{"formula": "LaRu2Si2", "sg": "I4/mmm, No. 139", "xc": "r2SCAN meta-GGA", "mean atomic volume [A^3/atom]": 17.9}
{"formula": "NbAs (niobium monoarsenide)", "sg": "Pmmn, No. 59", "xc": "r2SCAN meta-GGA", "mean atomic volume [A^3/atom]": 17.4, "observed": "NbAs (I41md): volume = 17.39 Å³/atom (diffraction)"}